DFT results

[PBE] CaBe2N2 in Pnma: calculated direct band gap = 2.49 eV
[r2SCAN+rVV10] HgWF6 in R-3, no spin: mean atomic volume = 17.9 Å³ per atom
[r2SCAN+D4] VOBr2 in Imm2: mean atomic volume = 21.6 Å³ per atom
[rev-vdW-DF2] MgH2F4 in P21/c: formation energy from the elements = -2.46 eV/atom
[PBEsol+DMFT at 600 K with a fixed double counting, paramagnetic] Co8H in Fm-3m, double counting: fixed, kelvin: 600: paramagnetic DMFT band gap = 0.0 eV, DFT+DMFT mass enhancement factor = 2.2, coefficient of the T-linear electronic heat capacity per formula unit in DMFT = 114.2 mJ/(mol K²), largest screened local moment along one axis from paramagnetic DMFT = 0.8 Bohr magnetons, largest equal-time local moment along one axis in DMFT = 1.64 Bohr magnetons
[r2SCAN+rVV10] Nb2Br7F3 in C2: formation energy from the elements = -1.70 eV/atom
[r²SCAN] BaNiN in Cmcm: volumetric mass density = 5.59 g cm⁻³, signed distance to the hull of all other phases (positive above) = 37 meV/atom, cohesive energy = 4.38 eV/atom, D(E_F) = 0.25 per eV per atom
[r²SCAN] LiSrAuC4 in P1: mean atomic volume = 17.4 Å³ per atom
[PBEsol+DMFT at 600 K, paramagnetic] CaCu2MnO6 in C2/m, double counting: following, kelvin: 600: paramagnetic DMFT band gap = 1.9 eV, largest screened local moment along one axis from paramagnetic DMFT = 3.0 Bohr magnetons, largest equal-time local moment along one axis in DMFT = 3.16 Bohr magnetons
[HSE06] cubic double perovskite Sr2CrNbO6: formation energy from the elements = -2.91 eV/atom
[r²SCAN] ZrTaCo2H6 in Amm2: mean atomic volume = 7.4 Å³ per atom
[r²SCAN] Mg2AuP2 in R-3m: net magnetic moment μ = 0.00 μB per atom
[HSE06] Nowotny–Juza LiZnN: mean atomic volume = 9.6 Å³ per atom [experimental value: volume = 9.67 Å³/atom (diffraction)]
[r2SCAN+U] Li2CoInO4 in P4122: mean atomic volume = 9.2 Å³ per atom
[r2SCAN+U] RbMn2O3 in C2221: volumetric mass density = 4.21 g cm⁻³
[r2SCAN+rVV10] half-Heusler MnNiSb: mean atomic volume = 16.8 Å³ per atom [experimental value: volume = 17.16 Å³/atom (diffraction)]
[r²SCAN] Na2Cu2IrO6 in C2/m: mean atomic volume = 11.8 Å³ per atom
[r²SCAN] ZrPtBe2 in Fm-3m: volumetric mass density = 9.71 g cm⁻³, D(E_F) = 0.443 per eV per atom
[HSE06] Cs2AgNiF6 in P4/mmm: calculated direct band gap = 1.11 eV, volumetric mass density = 5.46 g cm⁻³
[G₀W₀@r2SCAN] Pb2HgCl6 in P-62m, start: r²SCAN: smallest vertical quasi-particle gap at the G₀W₀ level with an r²SCAN reference = 3.96 eV, difference between the direct and fundamental band gaps (G0W0 from r2SCAN) = 0.18 eV
[r2SCAN+rVV10] PbCuO2 in P4/nmm: formation energy from the elements = -0.89 eV/atom
[r²SCAN] HfCoP in Pnma: mean atomic volume = 13.4 Å³ per atom
[r2SCAN+U] KCoF4 in P4/mbm: formation energy from the elements = -2.50 eV/atom
[PBE] Hf3Si in Pm-3m: net magnetic moment μ = 0.00 μB per atom